Within HSE06 hybrid DFT, Ba16Sr7PtU8O48 (P-1) is found to have a volume of 17.1 Å^3/atom.
Within r²SCAN+rVV10, In2P4SiZn (I-42m) is found to have a volume of 22.0 Å^3/atom.
Within HSE06 hybrid DFT, Bi2InO7Ta (Imma) is found to have a volume of 13.7 Å^3/atom.
Bi2ClLaO4 (P4/mmm) was studied in r2SCAN meta-GGA, where its volume equals 17.9 Å^3/atom.
Within r²SCAN+U, NiO7P2Sr (P2_1/c) is found to have a volume of 12.6 Å^3/atom. In the lab, it shows a volume of 12.49 Å³/atom (diffraction).
Ba6La6Pd24RhZn8 (Pm-3m) was studied in r2SCAN meta-GGA, where its volume equals 21.0 Å^3/atom.
Within r2SCAN meta-GGA, BCo4Pr (P6/mmm) is found to have a volume of 13.0 Å^3/atom. In experiments on it, the volume is 13.02 Å³/atom (diffraction).
Li3N2Y (P-3m1) was studied in r2SCAN meta-GGA, where its volume equals 9.8 Å^3/atom.